First-principles data

DFT-PBEsol run on (100) TiO2/SiO2 SL (anatase), 3 and 1 cation planes in turn, stress-free, space group Pmma, the ideal anatase cell's axes (remark: not checked against measurements) finished: length of lattice vector a = 3.692 Å, b-axis lattice constant = 3.724 Å, c = 9.304 Å, formula-unit volume = 31.98 Å³
DFT-PBEsol run on CaAu2 in Imma finished: length of lattice vector a = 4.5742 Å, b lattice parameter = 6.985 Å, c = 8.1621 Å [lab value: a = 4.6, b = 7.085, c = 8.055 Å (diffraction, on the paper's own axes)]